Calculated properties

SevenNet-0 (machine-learned potential) gives rhombohedral ScBi2FeO6 (R3, No. 146) a shear modulus (Hill average) of 39.78 GPa, a Young's modulus (Hill average) of 102.2 GPa, an elastic constant C11 of 161.4 GPa, an elastic constant C12 of 78.66 GPa, an elastic constant C13 of 36.20 GPa and an elastic constant C33 of 113.3 GPa. GGA-PBEsol predicts that tetragonal WCrS6 (P4/mmm, No. 123) has a density of 3.769 g/cm³, a mean distance to the nearest neighbour of 2.260 Å, a lattice constant a of 4.561 Å, a lattice constant c of 9.067 Å and a mean distance from the S site to its 2 nearest neighbours of 2.276 Å. HSE06+D3(BJ) gives cuprite (cuprous oxide) a computed band gap of 2.1 eV. As measured, it has a band gap of 2.2 eV (cuprite). GGA-PBEsol predicts that trigonal magnesium phosphide (Mg3P2) (P-3m1, No. 164) has an energy of formation of -0.7 eV/atom. In experiments on Mg3P2 (Ia-3), the formation enthalpy is -464.6 kJ/mol (298 K, relative to white phosphorus). GGA-PBEsol gives monoclinic ZrPd3Si3Ge (Pm, No. 6) a volume of 15 Å³/atom. GGA-PBEsol predicts that tetragonal KWN2F (P4/mmm, No. 123) has an energy of formation of -0.9 eV/atom. GFN1-xTB (tight binding) gives trigonal Si3Ge2Sn (P3m1, No. 156) a volume of 24 Å³/atom. PBE+U predicts that monoclinic RuMnO4 (C2/m, No. 12) has a net moment of 0.5 μB/atom. GGA-PBEsol predicts that AgNbO3 (Pm-3m) has a computed band gap of 1.4 eV. In the lab, AgNbO3 (Pbcm) shows an optical gap of 2.8 eV (roughly, at an unstated temperature, by optical absorption, on a polycrystal). LDA predicts that monoclinic HfPtS2Se2 (P2/m, No. 10) (applied [001]–[010] shear of +2.25%) has a computed smallest direct gap of 0.596 eV. SCAN predicts that rhombohedral barium titanate (R3m, No. 160) (+1.6% biaxial strain in (10-10), no Poisson relaxation) has a hole mass (harmonic mean over directions) of 1.496 m_e. PET-MAD-S 1.6 (machine-learned potential) predicts that tetragonal HfZr3O8 (P-4m2, No. 115) (-2% [110] uniaxial strain) has an energy relative to the unstrained cell of 6.006 meV/atom and a uniaxial stress, positive in tension of -8.572 GPa. GW (G0W0@PBE) gives cubic NaTaO3 (Pm-3m) (+3% biaxial strain in the (001) plane, other dimensions held) a computed smallest direct gap of 4.145 eV. In the lab, unstrained NaTaO3 (orthorhombic, Pnma) shows a band gap of 4.1 eV (direct). GW (G0W0@PBE) gives monoclinic Li2AsPS6 (Cm, No. 8) ((100)-plane biaxial strain: +1%) a computed band gap of 2.9 eV. LDA gives antiperovskite MgCCo3 (non-spin-polarized) (remark: doubtful: it includes the strain energy of another functional's geometry) an energy relative to the ferromagnetic start of 1.81 meV per Co atom. GGA-PBE predicts that monoclinic Mg10TlPb (C2, No. 5) has a volume of 24 Å³/atom. GGA-PBE gives tetragonal La3ScAl2O9 (P4/mmm, No. 123) a volume of 12 Å³/atom. GGA-PBEsol predicts that hexagonal diamond tin ((11-20)-plane biaxial strain: -3%) has a volume of 34 Å³/atom. Experimentally, unstrained Sn (I41/amd) has a volume of 27.06 Å³/atom (298 K, diffraction). PBE+U predicts that Ag5CrNi4O10 (P-1) has a lattice constant a of 5.373 Å, a lattice constant b of 5.445 Å and a lattice constant c of 8.353 Å. PW91 predicts that rhombohedral PbSrF4 (R-3m, No. 166) has a mean electron mass of 0.62 m_e. PET-OMat-S (machine-learned potential) gives orthorhombic HfWO5 (Pmn21, No. 31) ((010)-plane biaxial strain: +0.5%) an energy relative to the unstrained cell of 0.857 meV/atom and a mean in-plane stress, positive in tension of 1.819 GPa. PBE+U predicts that Rb2VOF5 (Cmcm) has a volume of 19 Å³/atom. PET-OMat-S (machine-learned potential) gives cubic YTi3N4 (Pm-3m, No. 221) a lowest optical phonon at the zone centre (negative if imaginary) of 158.3 cm⁻¹. GGA-PBE gives rhombohedral In5As3Sb2 (R3m, No. 160) a density of 5.351 g/cm³, a mean distance to the nearest neighbour of 2.716 Å, a lattice constant a of 4.505 Å, a lattice constant c of 55.21 Å and a mean distance from the In site to its 4 nearest neighbours of 2.761 Å. rigid-ion Morse (force field) gives gamma-lithium aluminate ((001)-plane biaxial strain: -1.6%) a volume of 10 Å³/atom. As measured, unstrained LiAlO2 (P41212) has a volume of 10.52 Å³/atom (diffraction). GGA-PBEsol predicts that trigonal InAlP2 (P3m1, No. 156) ((11-20)-plane biaxial strain: -2%) has a lattice constant a of 3.956 Å, a lattice constant c of 6.454 Å, a density of 3.799 g/cm³, a mean distance to the nearest neighbour of 2.386 Å, a shortest distance from Al to its first shell of neighbours of 2.340 Å and a longest distance from Al to its first shell of neighbours of 2.410 Å. GGA-PBEsol predicts that rhombohedral ScNaF4 (R-3m, No. 166) (+1.6% [0001] uniaxial strain) (remark: doubtful) has a hole mass (harmonic mean over directions) of 2.658 m_e. GGA-PBE predicts that hexagonal LaRu3Si2 (P6/mmm, No. 191) ((0001)-plane biaxial strain: -0.8%) has a computed band gap of 0.0 eV. In the lab, unstrained LaRu3Si2 (phase not stated) shows a band gap of 0 eV (a metal, no gap). HSE06+D4 gives hexagonal K3Ag3Bi2 (P-6m2, No. 187) a computed band gap of 0.0 eV. GGA-PBE gives rhombohedral sodium bismuth sulfide (NaBiS2) (R-3m, No. 166) a computed smallest direct gap of 1.589 eV. In experiments on NaBiS2 (alloy, Fm-3m), the band gap is 1.4 eV (nanostructure, optical absorption). vdW-DF2 predicts that Cs (Im-3m) (-1.6% uniaxial strain along [001]) has a volume of 85 Å³/atom. In experiments on unstrained Cs (Im-3m), the volume is 110.45 Å³/atom (5 K, diffraction). GGA-PBE predicts that tetragonal K3CrF7 (P4/mbm, No. 127) (-1.5% [100] uniaxial strain) has a lattice constant c of 5.642 Å, a density of 2.769 g/cm³, a mean distance to the nearest neighbour of 2.172 Å, a shortest distance from Cr to its first shell of neighbours of 1.828 Å, a longest distance from Cr to its first shell of neighbours of 1.879 Å and a mean transverse strain of 0.631 %.